First-principles data

We ran HSE on In5As3S3 [Pm] and found that its theoretical largest eigenvalue gap in the neighborhood of the Fermi level is 0.975 eV and its theoretical energy gap between occupied and unoccupied states is 0.975 eV.

When RbKCa2Sb2 [P4mm] is calculated with BLYP, the theoretical largest eigenvalue gap in the neighborhood of the Fermi level is 1.624 eV and the theoretical energy gap between occupied and unoccupied states is 1.624 eV.

When an Y_Ba center in Ba2SrS3 [P-3m1] (1 in 18) is calculated with vdW-DF2, the theoretical largest eigenvalue gap in the neighborhood of the Fermi level is 2.236 eV and the theoretical energy gap between occupied and unoccupied states is 0.000 eV.

Experimentally, undoped CdAs2 (tetragonal, I4122) has a band gap of 1.0 eV. We ran DD-r2SCANH on a Re_Cd center in CdAs2 [I4_122] (1 in 8) (remark: doubtful: a hybrid seldom loses a moment, so this one has probably kept a false state from its start) and found that its theoretical largest eigenvalue gap in the neighborhood of the Fermi level is 0.473 eV, its theoretical energy gap between occupied and unoccupied states is 0.000 eV, its total magnetic moment per cell is 0.000 μB and its largest local magnetic moment (spin contribution) is 0.000 μB.

When an Al_Ni center in Ba3NiO4 [R-3c] (1 in 4) is calculated with AK13 (remark: doubtful), the theoretical largest eigenvalue gap in the neighborhood of the Fermi level is 1.104 eV.

We ran GGA-PBEsol on Se substituting for Br (2-fold site) in InCdBr3 [Pnma] (1 in 24) (remark: doubtful) and found that its theoretical largest eigenvalue gap in the neighborhood of the Fermi level is 1.385 eV.

We ran vdW-DF-cx on a S_In[0] center (1-fold site) in In2SiS3 [P-1] (36-atom cell) and found that its theoretical largest eigenvalue gap in the neighborhood of the Fermi level is 1.052 eV and its theoretical energy gap between occupied and unoccupied states is 0.000 eV.

When a N_O center (site 4 of 4) in LaTiP2O8 [C2] (1 in 32) is calculated with r2SCAN+rVV10, the theoretical largest eigenvalue gap in the neighborhood of the Fermi level is 2.241 eV and the theoretical energy gap between occupied and unoccupied states is 0.518 eV.

We ran DD-r2SCANH on Au substituting for Ca in cubic CaSiO3 perovskite [Pm-3m] (1 in 8) (remark: doubtful: the cell's symmetry or starting geometry may have kept it from a lower structure) and found that its theoretical largest eigenvalue gap in the neighborhood of the Fermi level is 4.123 eV and its theoretical energy gap between occupied and unoccupied states is 1.539 eV.

We ran HSE12s on a V_Te[0] center in PtGeTe [P2_13] (24-atom cell) and found that its theoretical largest eigenvalue gap in the neighborhood of the Fermi level is 0.345 eV and its theoretical energy gap between occupied and unoccupied states is 0.345 eV.

We ran HSE on a Be_Al center (next to 4 As) in InAl3As3Sb [Pm] (1 in 12) and found that its theoretical largest eigenvalue gap in the neighborhood of the Fermi level is 1.357 eV and its theoretical energy gap between occupied and unoccupied states is 0.000 eV.

When Ga14PbAl10N25 [P1] is calculated with PBEsol+D3, the theoretical largest eigenvalue gap in the neighborhood of the Fermi level is 1.828 eV and the theoretical energy gap between occupied and unoccupied states is 0.000 eV.

Experimentally, Mg0.25Zn0.75O (alloy, wurtzite, P63mc) has a band gap of 3.8 eV (film, 300 K, optical absorption). We ran r2SCAN0 on a V_O[0] center (next to 2 Mg and 4 Zn) in ordered Mg0.25Zn0.75O [I4/mmm] (40-atom cell) and found that its theoretical largest eigenvalue gap in the neighborhood of the Fermi level is 3.371 eV and its theoretical energy gap between occupied and unoccupied states is 3.371 eV.

Experiment gives undoped MgSe (zinc blende, F-43m) a band gap of 4.05 eV (300 K). When a Rh_Mg center in zincblende MgSe (12.5% Rh) is calculated with HSE, the theoretical largest eigenvalue gap in the neighborhood of the Fermi level is 1.611 eV, the theoretical energy gap between occupied and unoccupied states is 1.611 eV, the total magnetic moment per cell is 3 μB and the largest local magnetic moment (spin contribution) is 1.966 μB.

When a Te_I center (site 1 of 3) in ordered Cs0.2Rb0.8I [Immm] (1 in 15) is calculated with GGA-PBEsol, the theoretical largest eigenvalue gap in the neighborhood of the Fermi level is 2.899 eV and the theoretical energy gap between occupied and unoccupied states is 0.177 eV.

When a neutral Sc vacancy (site 2 of 2) in Sc3In3Ga2N8 [P2/m] (32-atom cell) is calculated with N12-SX (remark: doubtful), the theoretical largest eigenvalue gap in the neighborhood of the Fermi level is 1.343 eV.

In the lab, undoped RbCaF3 (Pm-3m) shows a band gap of 10.9 eV. We ran HISS+SOC on a Cs_Rb center in RbCaF3 [P4/mbm] (1 in 6) and found that its theoretical largest eigenvalue gap in the neighborhood of the Fermi level is 9.921 eV and its theoretical energy gap between occupied and unoccupied states is 9.921 eV.

When a Se_Bi[0] center in MnBi2Se4 [I4_1/amd] (28-atom cell) is calculated with HSE (remark: doubtful), the theoretical largest eigenvalue gap in the neighborhood of the Fermi level is 0.421 eV and the total magnetic moment per cell is 1 μB.

When a La_Ce center in delafossite KCeS2 (1 in 7) is calculated with HSE (remark: doubtful), the theoretical largest eigenvalue gap in the neighborhood of the Fermi level is 2.691 eV.

We ran N12 on Pb substituting for Ge in Sn2GeSi3N8 [C2/m] (1 in 4) and found that its theoretical largest eigenvalue gap in the neighborhood of the Fermi level is 1.005 eV and its theoretical energy gap between occupied and unoccupied states is 1.005 eV.

When Cd substituting for Na (site 1 of 2) in Na3TaS4 [I-42m] (1 in 15) is calculated with DFT-LDA (remark: doubtful: the moment doesn't fit the electron count, so bands are partly filled on this k-mesh), the theoretical largest eigenvalue gap in the neighborhood of the Fermi level is 2.055 eV and the theoretical energy gap between occupied and unoccupied states is 0.000 eV.

When MgGa2SiN4 [I-42m] is calculated with HSE, the theoretical largest eigenvalue gap in the neighborhood of the Fermi level is 4.205 eV and the theoretical energy gap between occupied and unoccupied states is 4.205 eV.

We ran M11 on a Be_Ni center in CdI2-type NiO2 (1 in 9) and found that its theoretical largest eigenvalue gap in the neighborhood of the Fermi level is 1.431 eV, its theoretical energy gap between occupied and unoccupied states is 0.000 eV, its total magnetic moment per cell is 2 μB and its largest local magnetic moment (spin contribution) is 0.355 μB.

We ran HSE on an As_P center in CaSnP2O8 [C2/m] (1 in 6) and found that its theoretical largest eigenvalue gap in the neighborhood of the Fermi level is 5.285 eV and its theoretical energy gap between occupied and unoccupied states is 5.285 eV.